At the r2SCAN0 level, RbCdCl2Br in P4/mmm shows a computed band gap of 3.9 eV.
At the r2SCAN-L level, Hf2RuPdP2 in Ama2 shows a computed band gap of 0.9 eV.
According to DFT-PBEsol, BeHg3S4 in P-43m has a computed band gap of 0.4 eV.
According to HSE03, Pd2FeCo in #44 (cell parameters taken from Mn2FeCo) has a computed band gap of 0.0 eV.
At the PBEsol+SOC level, CoNiCu6 in #123 shows a computed band gap of 0.0 eV.
Experimentally, CdSnO3 (Pnma) has a band gap of 3.0 eV (powder). According to DFT-PBEsol, cadmium metastannate in #161 (ordering with R3 symmetry, 100% of pairs unlike) has a computed band gap of 0.8 eV.
According to DFT-r2SCAN, MoNi7 in #225 (ε_biax = -4.5% in the (001) plane, all other strains zero) has a computed band gap of 0.0 eV.
According to r2SCAN+SOC, ZrTaNb6 in #38 (sheared by +3.6% between the [001] and [010] axes) has a computed band gap of 0.0 eV.
According to MS2, TiAg2Al in #225 has a computed band gap of 0.0 eV.
According to MS2, NbCo3Ni2 in #123 has a computed band gap of 0.0 eV.
According to DFT-PBEsol, V8Cd in #139 has a computed band gap of 0.0 eV.
According to DFT-HSE06, calcium ferrite-type CaAl2O4 in #62 (+1.5% isotropic strain within the (001) plane) has a computed band gap of 6.9 eV.
In the lab, Co2Si (Pnma) shows a band gap of 0 eV (metallic, no gap). According to DFT-r2SCAN, dicobalt silicide in #225 has a computed band gap of 0.0 eV.
According to AK13, MgPb3S4 in C2/m has a computed band gap of 2.0 eV.
According to HISS, Ni4Au2CuAgPb8 in #12 (at 3 GPa) has a computed band gap of 0.0 eV.
In the lab, unstrained MoP (P-6m2) shows a band gap of 0 eV (a metal, no gap). According to DFT-r2SCAN, hexagonal molybdenum monophosphide (-2% isotropic strain within the (11-20) plane) has a computed band gap of 0.0 eV.
At the DFT-HSE06 level, HfZrMoTiO8 in #16 (+1.6% uniaxial deformation along [010]) shows a computed band gap of 2.0 eV.
According to optB88-vdW, HfTi2PdNi3P4 in #6 (+1% isotropic strain within the (001) plane) has a computed band gap of 0.0 eV.
At the optPBE-vdW level, SnHg2ZnTe4 in #160 shows a computed band gap of 0.0 eV.
According to LAK, LuBiC3N6 in #146 (-2% isotropic strain within the (0001) plane) has a computed band gap of 3.3 eV.
At the DD-r2SCANH level, C8H2Cl4O4 in #12 shows a computed band gap of 6.3 eV.
As measured, unstrained TiTe2 (P-3m1) has a band gap of 0 eV (metallic, no gap). According to PBEsol+DMFT, titanium(IV) telluride in #186 (cell parameters taken from ZrTe2) has a computed band gap of 0.0 eV.
According to TPSSh, Y3ScO6 in #148 (uniaxial [0001] strain of +4.5%, laterally clamped) has a computed band gap of 5.4 eV.
According to DFT-r2SCAN, TlNO2 in P3121 (-1.2% biaxial strain in the (0001) plane) has a computed band gap of 1.7 eV.